Simulation summary

* LaScAg2O4 (P2/m), 1 + 1 superlattice: r2SCAN density ρ 5.843 g/cm3, average nearest-neighbor distance ⟨d_NN⟩ 2.099 angstrom, cell length a 6.125 angstrom, b-axis length 3.493 angstrom, c lattice constant 6.505 angstrom, conventional-cell β 108.8 deg
* Al3Ga3P2As2Sb2 (Pm), 1:1 superlattice: PBEsol direction-averaged hole mass m_h (harmonic mean) 0.182 mₑ
* Fe2CoNi2 (Cm): MACE-MPA-0 (machine-learned potential) formation enthalpy 0.00 eV atom⁻¹
* WSSe, sheet, two monolayers in the same orientation, selenium above tungsten: LDA+SOC (remark: doubtful) E_vac − E_VBM 5.79 eV
* PdAuBi8 (C222): r2SCAN density ρ 11.21 g/cm3, average nearest-neighbor distance ⟨d_NN⟩ 2.928 angstrom, cell length a 6.668 angstrom, b-axis length 12.86 angstrom, c lattice constant 6.824 angstrom, average bond length from Bi to its 4 closest atoms 3.136 angstrom
* VW (Pm-3m), 1:1 superlattice: PBEsol volume 14.1 Å³ per atom
* InAlP2 (Pmc21): PBE+D3 direction-averaged hole mass m_h (harmonic mean) 0.313 mₑ
* Mn2NiCuBiSb (P-4m2), 2 + 2 superlattice: PBE density of states N(E) averaged over approximately E_F ± 0.4 eV 0.325 states/eV per atom, electron spin polarization in an energy window around E_F 5.49 %, highest spin magnetic moment among all atomic sites 3.990 Bohr magnetons
* argutite (GeO2): PBE calculated bandgap 1.52 eV [measured: band gap = 4.6 eV (rutile, single crystal, spectroscopic ellipsometry)]
* tetragonal perovskite BaTiO3: HSE06 calculated bandgap 3.18 eV [measured: band gap = 3.2 eV]
* Li4Cu2GeSb (P-4m2), 1:1 superlattice: RPBE density of states N(E) averaged over approximately E_F ± 0.4 eV 0.201 states/eV per atom
* Ru2Co2Zn2SiGe (P-4m2), 1:1 superlattice: PBE density of states N(E) averaged over approximately E_F ± 0.4 eV 0.451 states/eV per atom
* Al2AsPS4Se4 (P-4), 2 + 2 superlattice: PBE+D3(BJ) (remark: doubtful) c lattice constant 16.99 angstrom
* HfZrS2Se2 (P3m1), 2:2 superlattice: PBE+D3(BJ) C44 13.16 GPa
* ScInGaN3 (Cm): PET-OMat-S (machine-learned potential) G_VRH 59.88 GPa, VRH-averaged elastic modulus E 157.0 GPa, highest Γ-point phonon frequency of the simulation cell 608.3 1/cm
* SnPb3Te4 (R3m): GFN1-xTB (tight binding) volume 28.7 Å³ per atom
* wurtzite HgS (P63mc): rSCAN calculated bandgap 0.00 eV [measured: HgS (P3121): band gap = 2.1 eV (red form)]
* Cd4S2TeSe (Pm), 1:1 superlattice: PET-MAD-S 1.6 (machine-learned potential) bulk modulus K 50 GPa
* AgCu3Ni2AlSn (Pmm2), 2 + 2 superlattice: r2SCAN formation enthalpy -0.06 eV atom⁻¹
* MnNiSeTe (P3m1): revTPSS (remark: doubtful: it includes the strain energy of another functional's geometry) formation enthalpy -0.23 eV atom⁻¹
* VAsBr, sheet, two monolayers stacked with a 180° twist, arsenic over hollow sites: PBE+D3(BJ) cell length a 3.317 angstrom, average nearest-neighbor distance ⟨d_NN⟩ 2.506 angstrom, out-of-plane distance between the outermost atoms 9.448 angstrom, distance between the centres of the two layers 6.163 angstrom
* NbMoSe2S2 (Cm), 1:1 superlattice: PBE+D3(BJ) (remark: doubtful) density of states N(E) averaged over approximately E_F ± 0.4 eV 0.457 states/eV per atom
* HfTiCN (P3m1), 3 + 3 superlattice: MACE-MPA-0 (machine-learned potential) volume 11.1 Å³ per atom
* SnS2, sheet, bilayer, 180° twist, S on top of Sn: HSE06+D3(BJ) calculated direct gap E_g,dir 2.532 eV
* Bi2Se2Te, sheet: PBE+D3(BJ) E_vac − E_VBM 5.90 eV
* GaSe, sheet, two layers, turned 180°, Se over Se: HSE06@PBE calculated direct gap E_g,dir 2.498 eV
* SnGe3TeSe2S (Pm), 1 + 1 superlattice: GW (G0W0@PBE) calculated bandgap 0.81 eV
* CdHg2Zn3Se3S3 (Cm), 1:1 superlattice: Stillinger-Weber (force field) bulk modulus K 69 GPa
* TaVCo6 (Cmmm), 1:1 superlattice: PBEsol density of states N(E) averaged over approximately E_F ± 0.4 eV 1.178 states/eV per atom, electron spin polarization in an energy window around E_F -28.80 %, highest spin magnetic moment among all atomic sites 0.950 Bohr magnetons
* AlInMnNi (P4mm), 1 + 1 superlattice: PBE density of states N(E) averaged over approximately E_F ± 0.4 eV 0.544 states/eV per atom, electron spin polarization in an energy window around E_F -10.30 %, highest spin magnetic moment among all atomic sites 2.737 Bohr magnetons
* LiB (P6_3/mmc): PBEsol cell length a 3.986 angstrom, c lattice constant 3.107 angstrom, density ρ 1.379 g/cm3, average nearest-neighbor distance ⟨d_NN⟩ 1.927 angstrom, average bond length from Li to its 3 closest atoms 2.301 angstrom
* HfScV2Al4Sb4 (C222), 1:1 superlattice: PBE formation enthalpy -0.16 eV atom⁻¹